alpha-germanium monoselenide (No. 62), ultrathin sheet, 2 layers; rVV10; EA 3.73 eV [experiment: GeSe (Pnma): electron affinity 4.27 eV (ionisation energy less the band gap)]
InAlN₂ (No. 156), (112̄0) face, 5.0 Å film; HSE06@PBE; EA 4.17 eV
HfZrO4 (Pc), (010) surface, 15.7 Å film; PBE; EA 3.48 eV
ScAlN₂ (No. 166), (101̄0) face, 3.5 Å film; LDA; EA 2.98 eV
InGaSe₂ (No. 160), ultrathin sheet, 1 layer; BLYP+D3(BJ) (remark: doubtful); EA 4.27 eV
Cd4ZnTe5 (Imm2), (100) surface, 4.6 Å film; PBEsol; EA 3.19 eV
InGaAsSb (No. 160), (112̄0) face, 6.6 Å film; PBE; EA 4.55 eV
β-GaAlO₃, (100) face, 17.9 Å film; r2SCAN; EA 3.28 eV
GaAlN₂ (No. 160), (112̄0) face, 6.3 Å film; rSCAN; EA 3.74 eV
CaC₂ (calcium acetylide) (No. 139), (001) face, 12.7 Å film; LDA; EA 4.65 eV
cubic boron arsenide (No. 216), (110) face, 15.3 Å film; PBE; EA 4.78 eV
CaZnBiF (No. 129), (100) face, 4.2 Å film; LDA; EA 3.14 eV